{"formula": "BN", "sg": "P-6m2", "case": "sheet, 1 layer", "observed": "BN (cubic, F-43m): electron affinity -0.3 eV", "xc": "PBEsol", "CBM depth below vacuum [eV]": 1.28}
{"formula": "diniobium carbide", "case": "(101̄0)-cut slab, about 8 Å thick, with Ti for the outermost Nb", "xc": "PBE", "density of states within about 0.2 eV of the Fermi energy [states/eV per atom]": 0.879, "spin polarisation near the Fermi level [%]": 26.91, "largest single-site spin moment (m_max) [Bohr magnetons]": 0.387}
{"formula": "tetragonal calcium nickel arsenide (CaNi₂As₂)", "sg": "I4/mmm, No. 139", "case": "(100) slab, 8.2 Å film", "xc": "PBE", "surface energy γ [J m⁻²]": 0.90}
{"formula": "tetragonal zirconium titanate", "sg": "I4₁/a, No. 88", "observed": "ZrTiO4 (alloy, Pbcn): formation enthalpy -2024 kJ/mol (298 K, oxide-melt solution calorimetry)", "xc": "SevenNet-0 (machine-learned potential)", "formation energy [eV/atom]": -3.22}
{"formula": "hexagonal ThPt₃ intermetallic", "sg": "P6₃/mmc, No. 194", "xc": "r2SCAN", "unit cell dimension a [angstrom]": 5.889, "c-axis lattice parameter [angstrom]": 5.018, "ρ_calc [g/cm3]": 18.01, "nearest-neighbor distance averaged over all atoms [angstrom]": 2.856, "mean nearest-neighbour (NN) distance of platinum for a coordination number of 12 [angstrom]": 2.982}
{"formula": "monoclinic gallium aluminum oxide (Ga₃AlO₆)", "sg": "Cm, No. 8", "case": "zinc replacing gallium (site 2 of 3), 16.7% Zn", "xc": "PBEsol", "unit cell dimension a [angstrom]": 12.33, "unit cell dimension b [angstrom]": 3.028, "c-axis lattice parameter [angstrom]": 5.755, "⟨d⟩ from the doped site to its 6 NNs [angstrom]": 2.068, "atomic volume change ΔΩ/Ω0 [%]": 1.116}
{"formula": "LaScSi2O7", "sg": "C2", "case": "N substituting for O (site 3 of 4), 7.14% N", "xc": "PBE", "net magnetic moment of the simulation cell (spin only) [Bohr magnetons]": 1, "largest single-site spin moment (m_max) [Bohr magnetons]": 0.531}
{"formula": "orthorhombic cobalt monoboride", "sg": "Pnma, No. 62", "case": "manganese replacing cobalt, 1 in 16", "xc": "PET-OMat-S (machine-learned potential)", "substitution energy [eV]": 0.03}
{"formula": "eta-Zr₄Ru₂N", "case": "neutral oxygen in an interstitial position, 28-atom cell, from the pure elements", "xc": "MACE-MPA-0 (machine-learned potential)", "defect formation enthalpy ΔHf [eV]": -4.41}
{"formula": "monoclinic CuInSSe (010) surface", "sg": "Cc, No. 9", "case": "12.1 Å film", "xc": "PBE", "nearest-neighbor distance averaged over all atoms [angstrom]": 2.376, "vertical distance between the film's topmost and bottommost nuclei [angstrom]": 10.47, "separation of the closest pair of atoms [angstrom]": 2.225}
{"formula": "orthorhombic tungsten molybdenum silicide (W₃MoSi₈)", "sg": "Immm, No. 71", "xc": "PET-MAD-S 1.6 (machine-learned potential)", "formation energy [eV/atom]": -0.35}
{"formula": "rammelsbergite (nickel diarsenide)", "sg": "Pnnm, No. 58", "case": "manganese replacing nickel, 12.5% Mn", "xc": "PBE", "density of states within about 0.4 eV of the Fermi energy [states/eV per atom]": 0.325, "spin polarisation near the Fermi level [%]": -3.44, "net magnetic moment of the simulation cell (spin only) [Bohr magnetons]": 0.999, "largest single-site spin moment (m_max) [Bohr magnetons]": 1.442}